DFT results

When LiMoO2 [P-1] (temperature: 900, bands: hse06, carriers: holes, doping: 19) is calculated with strained cells' stresses (r2SCAN), the P-wave modulus M as provided to AMSET is 299 GPa.
When Cu8ZnCoTa6O24 [R-3] is calculated with Boltzmann equation in r2SCAN+U (remark: without scattering by spins), the ratio of κ_ph along the most conductive direction to that along the least conductive (300 K, Boltzmann equation, r²SCAN+U) is 1.09, the κ_lat along the lowest-conductivity axis (T = 300 K, BTE, r²SCAN+U) is 2.11 W/(m K) and the r2SCAN+U direction-averaged lattice thermal conductivity κ_L at 300 K is 2.17 W/(m K).
We ran DFT-r2SCAN on LiB12 [R-3m] and found that its magnetization M is 0.00 Bohr magnetons per atom.
When KBi(IO3)3(OH) [P-1] is calculated with r2SCANh, of the electrons alone, at long wavelengths, the birefringence is 0.144 and the refr. index is 1.927.
We ran AMSET without the carriers' screening of phonons (r2SCAN's bands fitted to HSE06's, without spin-orbit coupling) on Li3PbBi3Te7 [R3] (temperature: 600, bands: hse06, carriers: electrons, doping: 19) and found that its Fröhlich scattering rate for electrons in the pristine material at 600 K is 127.1 per ps and its thermoelectric power from AMSET for 10¹⁹ electrons/cm³ at 600 K is -422 μV/K.
When Ta2H3 [Fdd2] is calculated with DFT-r2SCAN, the D_calc is 14.04 g/cm^3, the decomposition energy (negative if stable) is 91 meV atom⁻¹, the atomisation energy per atom is 4.64 eV per atom and the electronic density of states at the Fermi level N(E_F) is 0.32 per eV per atom.
When Y4CoSc3W4O24 [P1] is calculated with r2SCAN+rVV10, the bulk modulus is 139 GPa.
When the (0 1 0) facet of Sc4HfN5 [Immm] is calculated with DFT-r2SCAN, the electron work function is 2.29 eV.
We ran DFT-r2SCAN on Sr5Bi3O12 [P-1] and found that its V/N is 15.4 Å3/atom.
When NaLi2NiBe2Ga4As4 [R-3m] is calculated with DFT-PBEsol, the bulk modulus is 51 GPa.
We ran HSE06+D3 on HfSn2S6 [P-31m] and found that its computed minimum direct band gap is 1.77 eV, its D_calc is 5.12 g/cm^3 and its decomposition energy (negative if stable) is 68 meV atom⁻¹.
We ran r2SCAN+rVV10, for the best-conducting or the mean polarisation on Sr2LaY2Se4I2 [P-3m1] and found that its lowest plasmon energy ħω_p (highest-conductivity or averaged polarization) is 1.81 eV.
We ran DFT-r2SCAN on the (112) surface of CaRhIn2 [Cmcm] and found that its specific surface energy is 0.96 J/m2.
When the (1 0 3) facet of BaPt2Be2 [I4/mmm] is calculated with DFT-r2SCAN, the electron work function is 3.20 eV.
When GdCuO2 [R-3m] (temperature: 300, grain: 50) is calculated with Boltzmann equation in r2SCAN+U, the r2SCAN+U BTE mode-averaged phonon linewidth normalized by frequency at 300 K is 2.10 % and the κ_C/(κ_P + κ_C) at T = 300 K (r2SCAN+U phonon BTE) is 0.64 %.
We ran DFT-r2SCAN on the (0 1 0) facet of Y2Mo4O15 [P21/c] and found that its specific surface energy is 0.56 J/m2.
When the (2 2 1) facet of TaNb6Al [Pm-3] is calculated with DFT-r2SCAN, the electron work function is 3.78 eV.
When the (11-20) facet of BeAlAsTe [P63mc] is calculated with DFT-r2SCAN, the VBM depth below vacuum is 5.62 eV.
When the (1 1 2) facet of ZnBeSe2 [P-4m2] is calculated with DFT-r2SCAN, the specific surface energy is 0.45 J/m2.
We ran r2SCAN+rVV10 on Cd7ZnTe8 [F-43m] and found that its V/N is 33.7 Å3/atom.
We ran r2SCAN+rVV10 on BSCl [P63mc] (temperature: 300, grain: 20) and found that its κ_L,c(300 K) from DFT (r2SCAN) + phonon BTE is 2.32 W/(m K).
We ran r2SCAN+rVV10 on ZnIn2SnN4 [Pmn21] and found that its bulk modulus is 149 GPa.
We ran r2SCAN+rVV10 on ScHfIrPtSb2 [R3m] and found that its V/N is 20.9 Å3/atom.
When AgAsSe [Pnma] is calculated with DFT-r2SCAN, the ΔE_f is -0.09 eV per atom.
In experiments on LaWN3 (R3c), the band gap is 1.2 eV (powder). When LaWN3 [R3c] is calculated with r2SCANh, the computed band-gap energy is 2.09 eV.
We ran a learned potential, in random cells that it relaxed and DFT didn't on In2PS [P4/mmm] (pair: P S) and found that its MLFF-predicted energy of ordering for MLFF-relaxed structures not relaxed in DFT is 1 meV atom⁻¹.
We ran DFT-r2SCAN on Ca6ZrO8 [Fm-3m] and found that its lattice thermal conductivity along the a axis at 300 K from the Boltzmann transport equation with r2SCAN is 7.47 W/(m K), its κ_lat,b (300 K, BTE, r2SCAN) is 7.47 W/(m K), its κ_L,c(300 K) from DFT (r2SCAN) + phonon BTE is 7.47 W/(m K), its Λ_50 at 300 K (phonon BTE, r2SCAN) is 62.6 nm, its isotopically pure average lattice thermal conductivity at 300 K (r2SCAN, BTE) is 7.55 W/(m K) and its fractional four-phonon contribution to the inverse lifetime of heat-carrying phonons at 300 K from Boltzmann transport theory at the r2SCAN level is 4.5 %.
We ran r2SCAN+rVV10, for the best-conducting or the mean polarisation on Mg2PdCuSnSb [R3m] and found that its lowest plasmon energy ħω_p (highest-conductivity or averaged polarization) is 2.11 eV.
We ran r2SCAN+D4 on ZrI2 [P63/mmc] and found that its D_calc is 6.07 g/cm^3 and its decomposition energy (negative if stable) is 28 meV atom⁻¹.
When MgZnSi2P4 [Pc] is calculated with an optimally tuned hybrid (PBE-based, with a spin-orbit correction), the excess of the minimum direct energy gap over E_g as predicted by the optimally tuned hybrid is 0.03 eV.
We ran DFT-r2SCAN on the (0 0 1) facet of Hf2Zr2CuHg [P4/mmm] and found that its specific surface energy is 1.34 J/m2.
When the (11-23) surface of Hf6O [R-3] is calculated with DFT-r2SCAN, the electron work function is 3.89 eV.